VNbMnO$_{6}$ (P1, No. 1) was studied in DFT (PBEsol), where its largest spin moment on one atom equals 3.920 μB.
MnZnTe2 (P-4m2) was studied in B1WC, where its calculated band gap equals 2.2 eV. Experiment gives MnZnTe2 (alloy, F-43m) an optical gap of 2.0 eV (UV-vis-NIR absorption edge).
Mg3ZnTe4 (P-43m) (+4.5% biaxial strain in the (111) plane) was studied in r²SCAN+D3(BJ)-ATM, where its volume equals 34 Å³/atom.
Within v2-sregTM, InTi$_{3}$ (I4/mmm, No. 139) (+1% uniaxial strain along [001]) is found to have a density of states within about 0.2 eV of the Fermi level of 0.902 states/eV per atom and a mean Fermi velocity of 2.464 10⁵ m/s.
Within hybrid DFT (HSE06), MgHgCd$_{2}$Te$_{4}$ (Pmm2, No. 25) is found to have a formation energy of -0.6 eV/atom.
Within MACE-MPA-0 (machine-learned potential), GaTi$_{4}$Si (I422, No. 97) is found to have a bulk modulus of 143 GPa.
FeAsTe (P21/c) (-1% uniaxial strain along [010]) was studied in N12, where its energy relative to the unstrained cell equals 1.755 meV/atom and its uniaxial stress, positive in tension equals -3.136 GPa.
CoFeTiSi (F$\bar{4}$3m, No. 216) (+1.5% biaxial strain in the (001) plane) was studied in WC, where its density of states within about 0.2 eV of the Fermi level equals 0.489 states/eV per atom, its mean Fermi velocity equals 2.179 10⁵ m/s, its spin polarisation near the Fermi level equals 96.11 % and its largest spin moment on one atom equals 0.594 μB.
Within DFT (r2SCAN), Pd$_{3}$Fe$_{2}$Mn (P4/mmm, No. 123) (remark: not the ground state) is found to have a net magnetic moment of 1.9 μB/atom.
As2OSeS (P1) (-0.8% biaxial strain in the (010) plane) was studied in rVV10, where its lowest optical phonon at the zone centre (negative if imaginary) equals 45.17 cm⁻¹.
PoGa2S4 (I4/m) was studied in DFT (r2SCAN), where its volume equals 25 Å³/atom.
Ta$_{4}$CN (C2/m, No. 12) was studied in DFT (r2SCAN), where its volume equals 14 Å³/atom.
PdNiCaSi$_{2}$ (I$\bar{4}$m2, No. 119) was studied in MS-B86bl, where its calculated band gap equals 0.0 eV.
CoNi2Pt3Cu6 (C2/m) was studied in DFT (r2SCAN), where its net magnetic moment equals 0.2 μB/atom.
In$_{2}$ZnLa$_{3}$ (P4/mmm, No. 123) (+0.75% biaxial strain in the (001) plane) was studied in hybrid DFT (HSE06) (remark: without LO-TO splitting), where its highest zone-center phonon frequency equals 115 cm-1.
Within r²SCAN+D3(BJ)-ATM, Cu$_{2}$VYTe$_{4}$ (P2/m, No. 10) is found to have a density of states within about 0.2 eV of the Fermi level of 0.503 states/eV per atom, a spin polarisation near the Fermi level of 69.03 % and a largest spin moment on one atom of 2.500 μB.